Computed values

We ran GGA-PBEsol on Ca4O3Se in Pm-3m and found that its density is 3.480 g/cm³, its mean distance to the nearest neighbour is 2.578 Å, its lattice constant a is 5.156 Å, its mean distance from Se to its 6 nearest neighbours is 2.578 Å and its mean distance from O to its 6 nearest neighbours is 2.578 Å.
We ran GGA-PBE on HfSe4Sn in Pc and found that its density is 6.977 g/cm³, its mean distance to the nearest neighbour is 2.708 Å, its lattice constant a is 6.290 Å, its lattice constant b is 6.760 Å, its lattice constant c is 6.872 Å and its β of the conventional cell is 92.72 °.
When Al2GaInO6 in R3 is calculated with GGA-PBEsol, the density is 5.720 g/cm³, the mean distance to the nearest neighbour is 1.911 Å, the lattice constant a is 5.022 Å, the lattice constant c is 13.34 Å, the mean distance from In to its 6 nearest neighbours is 2.180 Å and the mean distance from Al to its 6 nearest neighbours is 1.935 Å.
We ran r²SCAN on AsGa6PSb4 in Cm and found that its density is 5.346 g/cm³, its mean distance to the nearest neighbour is 2.486 Å, its lattice constant a is 7.271 Å, its lattice constant b is 12.60 Å, its lattice constant c is 7.272 Å and its β of the conventional cell is 109.4 °.
When AsGa4PSb2 in Pm is calculated with GGA-PBE, the density is 5.033 g/cm³, the mean distance to the nearest neighbour is 2.496 Å, the lattice constant a is 6.872 Å, the lattice constant b is 4.174 Å, the lattice constant c is 7.226 Å and the β of the conventional cell is 90.03 °.
We ran r²SCAN on rhombohedral cesium tribromogermanate in R3m and found that its density is 4.063 g/cm³, its mean distance to the nearest neighbour is 2.829 Å, its lattice constant a is 7.927 Å, its lattice constant c is 10.03 Å and its mean distance from Br to its nearest neighbour is 2.544 Å. As measured, CsGeBr3 (R3m) has a = 7.905, c = 9.976 Å (powder X-ray diffraction).
We ran r²SCAN on LaWB4 in Cmmm and found that its density is 8.729 g/cm³, its mean distance to the nearest neighbour is 2.064 Å, its lattice constant a is 7.619 Å, its lattice constant b is 9.757 Å, its lattice constant c is 3.746 Å and its mean distance from La to its 18 nearest neighbours is 2.946 Å.
When Si6CSn2Ge3 in Cm is calculated with GGA-PBE, the density is 4.150 g/cm³, the mean distance to the nearest neighbour is 2.307 Å, the lattice constant a is 17.00 Å, the lattice constant b is 3.865 Å, the lattice constant c is 7.943 Å and the β of the conventional cell is 102.9 °.